Calculated properties

Task: estimate the rev-vdW-DF2 result for LaZnSn (P63/mmc).
Answer: E_f -0.70 eV atom⁻¹

Task: estimate the r2SCAN+U result for As1 Ni1 O3 (R3, No. 146).
Answer: E_f -1.16 eV atom⁻¹

Q: What does r2SCAN+rVV10 give for NaZn2GaTe4 (I-42m)?
A: The E_f is -0.56 eV atom⁻¹.

Q: What does r2SCAN+rVV10 give for SiS₂ (silicon(IV) sulfide) (P2₁/c, No. 14)?
A: The E_f is -0.75 eV atom⁻¹.
In the lab, SiS2 (Ibam) shows a formation enthalpy of -250.6 kJ/mol (298 K).

Q: What does r²SCAN give for Nb2Al (P42/mnm)?
A: The E_f is -0.35 eV atom⁻¹.

Task: estimate the r²SCAN result for Co1 Ga3 Ge1 Y1 (I4mm, No. 107).
Answer: E_f -0.48 eV atom⁻¹

Task: estimate the r²SCAN result for L10 iron platinum (P4/mmm, No. 123).
Answer: E_f -0.34 eV atom⁻¹
Experimentally, FePt (P4/mmm) has a formation enthalpy of -45.9 kJ/mol (give or take 0.02).

Q: What does r2SCAN+rVV10 give for Ba10Bi4O3 (I4/mmm)?
A: The E_f is -1.74 eV atom⁻¹.

Q: What does r2SCAN+D4 give for RhAs₂ (rhodium diarsenide) (P1̄, No. 2)?
A: The E_f is -0.25 eV atom⁻¹.

Q: What does r²SCAN give for B3 La1 O10 Sr4 (Cm, No. 8)?
A: The E_f is -3.17 eV atom⁻¹.

Task: estimate the HSE result for Ga4 In2 O9 (P3̄c1, No. 165).
Answer: E_f -1.79 eV atom⁻¹

Q: What does r²SCAN give for B6 Hf5 (Cmmm, No. 65)?
A: The E_f is -0.86 eV atom⁻¹.

Q: What does r²SCAN give for Ag3 Pd2 Sr1 (P6/mmm, No. 191)?
A: The E_f is -0.33 eV atom⁻¹.

Task: estimate the r2SCAN+D4 result for Bi2 Ge2 S5 (P3̄m1, No. 164).
Answer: E_f -0.29 eV atom⁻¹

Q: What does r²SCAN give for Mg3Zr5 (Amm2)?
A: The E_f is 0.10 eV atom⁻¹.

Task: estimate the r²SCAN result for La3 O6 Sc1 (Ia3̄, No. 206).
Answer: E_f -3.64 eV atom⁻¹